Calculated properties

- monoclinic Sr6SeTe5 in No. 12: DFT (r2SCAN) volume 36.6 Å³ per atom
- tetragonal Zr3Ni4As2Sb2 in No. 121: GAM volume 19.1 Å³ per atom
- CaMg3Nb2N6 in P1: MS1 volume 13.2 Å³ per atom
- tetragonal ZnSn3Te4 in No. 123: DFT (r2SCAN) volume 30.1 Å³ per atom
- CaPo in Fm-3m: DFT (r2SCAN) volume 35.0 Å³ per atom
- tetragonal Cs2VCl4Br2 in No. 139: DFT (r2SCAN) volume 31.7 Å³ per atom
- rhombohedral IrNi3GeSi3 in No. 146: DFT (PBEsol) volume 12.1 Å³ per atom
- monoclinic Ba8Au2P in No. 12: MACE-MPA-0 (machine-learned potential) volume 49.9 Å³ per atom
- rhombohedral Ba4ZrTaRu2O12 in No. 166: MACE-MPA-0 (machine-learned potential) volume 14.8 Å³ per atom
- alpha-Cu3V2O8 in P-1: DFT (PBEsol) (remark: doubtful) volume 11.7 Å³ per atom [experiment: volume = 11.98 Å³/atom (diffraction)]
- orthorhombic YIrZn in No. 63: PET-OMAD-S (machine-learned potential) volume 18.4 Å³ per atom
- vacancy-ordered double perovskite Cs2SnBr6 in No. 225: DFT (r2SCAN) volume 36.7 Å³ per atom